{"compound": "LaGa2", "space_group": "P6/mmm", "system": "-0.5% biaxial strain in the (0001) plane", "method": "DFT-PBEsol", "strain perpendicular to the (0001) plane [%]": 0.394}
{"compound": "MgCd5Se5Te", "space_group": "Cm", "method": "DFT (LDA)", "hole effective mass mh* harmonically averaged over directions [m_e]": 0.171}
{"compound": "dinickel germanide (Ni2Ge)", "space_group": "Pnma", "system": "+2.25% shear strain between [010] and [001]", "method": "DFT-PBE", "average nearest-neighbor distance [Å]": 2.384, "smallest first-neighbour distance of germanium [Å]": 2.365, "longest Ge bond length in the first coordination shell [Å]": 2.818}
{"compound": "SrV2P4O14", "space_group": "P-1", "method": "PBE+U", "max. atomic spin moment ms [μ_B]": 1.910}
{"compound": "Ag5HgSbO6", "space_group": "P-31c", "system": "-2.4% biaxial strain in the (11-20) plane", "method": "MACE-MPA-0 (machine-learned potential)", "strain energy per atom [meV atom⁻¹]": 6.233, "average in-plane stress (tensile positive) [GPa]": -2.643}
{"compound": "In8NAs4Sb3", "space_group": "P3m1", "method": "DFT (LDA)", "theoretical E_gap [eV]": 0.0}
{"compound": "Na2CsScF6", "space_group": "I4/m", "method": "DFT-PBEsol", "E_form [eV atom⁻¹]": -3.1}
{"compound": "T2-MgAl2C2", "system": "-1.6% biaxial strain in the (11-20) plane", "method": "DFT (LDA)", "cell volume per atom [Å³/atom]": 11, "measured": "unstrained MgAl2C2 (P-3m1): volume 11.49 Å³/atom (298 K, diffraction)"}
{"compound": "Sn2SiGe3", "space_group": "Cm", "method": "DFT-PBE", "cell volume per atom [Å³/atom]": 27}
{"compound": "willemite-II silicon nitride", "system": "-1.2% uniaxial strain along [111]", "method": "GFN1-xTB (tight binding)", "remark": "doubtful", "hole effective mass mh* harmonically averaged over directions [m_e]": 2.350}
{"compound": "Ca2TiSnO6", "space_group": "P4/mmm", "method": "DFT-PBE", "CBM effective mass [m_e]": 0.65}
{"compound": "AlSb", "space_group": "Pmmn", "system": "-0.8% biaxial strain in the (100) plane", "method": "SevenNet-0 (machine-learned potential)", "remark": "without LO-TO splitting", "highest optical phonon frequency at Γ [1/cm]": 192, "measured": "unstrained AlSb (F-43m): highest zone-centre phonon 319 cm⁻¹ (infrared reststrahlen reflectivity)"}
{"compound": "Pd6GeSi2", "space_group": "P-6", "system": "at 3 GPa", "method": "DFT-PBEsol", "unit-cell edge length a [Å]": 6.531, "lattice parameter c [Å]": 3.409, "theoretical density [g/cm3]": 10.12, "average nearest-neighbor distance [Å]": 2.467, "smallest first-neighbour distance of germanium [Å]": 2.432, "longest Ge bond length in the first coordination shell [Å]": 2.718}
{"compound": "Mg", "space_group": "Fm-3m", "method": "DFT-PBE", "remark": "doubtful", "average Fermi velocity [10⁵ m/s]": 11.55, "structural energy difference relative to the P63/mmc form [meV atom⁻¹]": -1.72}
{"compound": "Ag2CuSn", "space_group": "Pm", "method": "PET-MAD-S 1.6 (machine-learned potential)", "bulk modulus B [GPa]": 88}
{"compound": "Fe2HfSi2", "space_group": "Pbcm", "system": "-4.5% biaxial strain in the (100) plane", "method": "DFT-PBE", "unit-cell edge length a [Å]": 7.674, "lattice constant b [Å]": 6.715, "lattice parameter c [Å]": 4.791, "theoretical density [g/cm3]": 9.319, "average nearest-neighbor distance [Å]": 2.353, "smallest first-neighbour distance of hafnium [Å]": 2.635, "measured": "Fe2HfSi2 (orthorhombic Fe2HfSi2 type, Pbcm): a = 7.445, b = 7.054, c = 5.057 Å (powder X-ray diffraction, on the paper's own axes)"}
{"compound": "HfTa2Nb2N5", "space_group": "I4mm", "method": "DFT-PBEsol", "cell volume per atom [Å³/atom]": 11}
{"compound": "W3GeSi5", "space_group": "Imm2", "system": "+1.6% biaxial strain in the (001) plane, other dimensions held", "method": "DFT-PBE", "remark": "doubtful", "D(E) averaged from about 0.2 eV below to about 0.2 eV above EF [states/eV per atom]": 0.111}
{"compound": "La2PbSnO6", "space_group": "R-3", "system": "-1% biaxial strain in the (0001) plane", "method": "DFT-PBEsol", "strain energy per atom [meV atom⁻¹]": 2.941, "average in-plane stress (tensile positive) [GPa]": -2.778}
{"compound": "HfSn2SiO8", "space_group": "Cmmm", "method": "DFT-PBEsol", "bulk modulus B [GPa]": 219}
{"compound": "InGa2Sb3", "space_group": "I-4m2", "system": "+2.4% biaxial strain in the (100) plane", "method": "PET-OMAD-S+D3(BJ) (machine-learned potential)", "wavenumber of the lowest-lying optical phonon at the Brillouin zone centre (negative if imaginary) [1/cm]": 41.14}
{"compound": "epsilon-bismuth oxide", "space_group": "Pccn", "method": "PBE+D3", "cell volume per atom [Å³/atom]": 19, "measured": "volume 17.62 Å³/atom (293 K, diffraction)"}
{"compound": "Sr2ScTaO6", "space_group": "P4/mmm", "system": "+3.6% shear strain between [110] and [001]", "method": "DFT (LDA)", "strain energy per atom [meV atom⁻¹]": 4.029, "shear component of the stress tensor [GPa]": 2.817}
{"compound": "calcium metavanadate (CaV2O6)", "space_group": "C2/m", "system": "at 3 GPa", "method": "DFT-PBE", "remark": "without LO-TO splitting", "highest optical phonon frequency at Γ [1/cm]": 964, "measured": "CaV2O6 (C2/m) at ambient pressure: highest zone-centre phonon 958 cm⁻¹ (powder, Raman spectroscopy)"}